Calculated properties

| Formula | Symmetry | System | Functional | Remark | Workfunction [eV] | expt. |
|---|---|---|---|---|---|---|
| CsCl-type LiHg (1 1 0) surface | - | 4.6 Å film | PBEsol | - | 3.43 | - |
| CuO (1 0 1) surface | #131 | 10.1 Å film | PBE | - | 5.55 | CuO (C2/c): work function = 5.34 eV (photoemission) |
| CoPtAl$_2$ (1 1 0) surface | #123 | 6.4 Å film | LDA | doubtful | 5.00 | - |
| PtAg$_3$Cu$_4$ (11$\bar{2}$0) surface | #160 | 5.4 Å film | LDA | - | 4.62 | - |
| AgAl5 | C2/m | (100) surface, 14.0 Å film | r2SCAN | - | 4.08 | - |
| 4Ha-NbSe$_2$ | - | 2D slab, 5 layers | r2SCAN | - | 5.75 | NbSe2 (P63/mmc): work function = 5.9 eV |
| Ag$_2$In$_3$ (0001) surface | #164 | 17.5 Å film | PBEsol | - | 4.29 | - |
| rocksalt ZnO (1 1 0) surface | - | 9.2 Å film | PBE | - | 5.23 | ZnO (wurtzite, P63mc): work function = 4.5 eV (nominal, varies with doping and surface) |